* A-type gadolinium sesquioxide: PBEsol cell volume per atom 13.9 Å^3/atom; vs measured: Gd2O3 (Ia-3): volume = 15.80 Å³/atom (293 K, diffraction)
* BrI5Sn3 (space group P3m1, #156): r2SCAN+rVV10 electron effective mass m* 0.46 m_0
* CdHgSe2 (space group P3m1): PBEsol incompressibility 52 GPa
* CuIn2LiSe4 (space group I-4, #82), -3.6% biaxial strain parallel to (001): LDA calculated Eg 0.39 eV; vs measured: unstrained CuIn2LiSe4 (alloy, I-42d): band gap = 1.5 eV
* N3Ti2Zr (space group Immm, #71), uniaxial [010] strain of -3%: PBE cell volume per atom 10.4 Å^3/atom
* N3NbTa2 (space group P-6m2, #187), uniaxial [1-100] strain of -0.8%: MACE-MPA-0 (machine-learned potential) strain energy 1.157 meV/atom, tension-positive uniaxial stress -4.208 GPa
* GaIn3O6 (space group R-3, #148), R-3-type order, 50% pairs of dissimilar atoms: PBEsol enthalpy of formation -1.71 eV per atom
* Mo2TaTi (space group Imm2, #44), +1% biaxial strain parallel to (100): PBEsol maximum distance from Mo to its first-shell neighbors 2.782 Å, strain component in the direction normal to (100) -0.825 %
* zirconium orthogermanate (space group I-4m2, #119): PBEsol c33 262.1 GPa, c44 40.03 GPa, Hill-averaged Poisson ratio 0.361, isotropic aggregate VP 7.139 km/s, aggregate shear-wave velocity VS 3.330 km/s, ΘD (elastic) 482.2 K
* Co3Fe5 (space group Im-3m, #229), +1.6% biaxial strain in (001), no Poisson relaxation: EAM (force field) strain energy 6.924 meV/atom, mean in-plane normal stress in the tension-positive convention 5.887 GPa
* BaO6PbSn2 (space group I4mm, #107): PBEsol (remark: without LO-TO splitting) top zone-centre optical mode 751 cm⁻¹
* 2H-tungsten(IV) selenide, -1.6% biaxial strain parallel to (0001): LDA calculated minimum vertical band gap 1.764 eV; vs measured: unstrained WSe2 (P63/mmc): smallest direct gap = 1.62 eV (300 K, piezoreflectance)
* AlGa2N6Sc3 (space group P3m1, #156): PBE cell volume per atom 13.0 Å^3/atom
* rock-salt indium monoarsenide (space group Fm-3m, #225), +1.6% biaxial strain in (111), no Poisson relaxation: r²SCAN (remark: without LO-TO splitting) top zone-centre optical mode 101 cm⁻¹; vs measured: unstrained InAs (F-43m): highest zone-centre phonon = 217 cm⁻¹ (at room temperature, by Raman scattering)
* tetragonal BaTiO3 (space group P4mm), +3% biaxial strain in the (100) plane: revPBE electron effective mass m* 0.67 m_0; vs measured: unstrained BaTiO3 (P4mm): electron mass = 6.5 m_e
* AlInO3 (space group R3c, #161), +1.6% biaxial strain parallel to (0001): PBEsol strain energy 7.000 meV/atom, mean in-plane normal stress in the tension-positive convention 7.029 GPa
* Ba2O6SnZr (space group P4/mmm, #123): PBEsol ρ 6.712 g/cm³, mean NN distance 2.240 Å, a-axis length 4.168 Å, lattice parameter c 8.267 Å, mean bond length between the Ba site and its 12 nearest neighbours 2.939 Å
* CdHg2S6Zn3 (space group Cm, #8): PBEsol electron effective mass m* 0.10 m_0
* GaIn3Te4 (space group I422, #97), +2.25% biaxial strain parallel to (001): PET-MAD-S 1.6 (machine-learned potential) strain energy 3.966 meV/atom, mean in-plane normal stress in the tension-positive convention 0.854 GPa
* Pb6S5Se (space group C2/m, #12): PBEsol cell volume per atom 26.2 Å^3/atom
* Pb2SSe (space group P4/mmm, #123), uniaxial [001] strain of -1%: PBEsol (remark: without LO-TO splitting) top zone-centre optical mode 113 cm⁻¹
* MgTe2Zn (space group P-4m2, #115): HSE06@PBE calculated Eg 2.24 eV
* NbS4Se4Sn3 (space group Pm, #6): PBE+D3(BJ) cell volume per atom 24.0 Å^3/atom
* MgO6Si2Zn (space group R3, #146): MACE-MPA-0 (machine-learned potential) enthalpy of formation -2.57 eV per atom